Calculated properties

CdZnSeS in R3m / DFT-HSE06 / calculated E_g: 1.63 eV [experiment: Cd0.5Zn0.5S0.5Se0.5 (wurtzite, P63mc): band gap = 2.43 eV (film, 300 K, optical transmission)]
Heusler Pd2HfAl, (110)-oriented surface / DFT-r2SCAN / surface energy: 1.59 J/m²
Cu2ZnSiSe4 in Pmn21, neutral Cu vacancy, Cu-rich / DFT-r2SCAN / energy of formation: 0.04 eV
Ba2SiTe4 in P21/m, (10-1) surface / r2SCAN+rVV10 / surface energy: 0.30 J/m²
AlSbI6 in C2/m / r2SCAN+rVV10 / V/N: 42.2 Å³/atom [experiment: volume = 43.04 Å³/atom (diffraction)]
Y3ReC3 in Cmcm, (001) surface / DFT-r2SCAN / work function: 3.29 eV
PbIn16Ge7Te32 in I-4 / HSEsol / calculated E_g: 0.97 eV
Ba6Zn7F26 in C2/m / r2SCAN+rVV10 / formation energy per atom: -3.40 eV atom⁻¹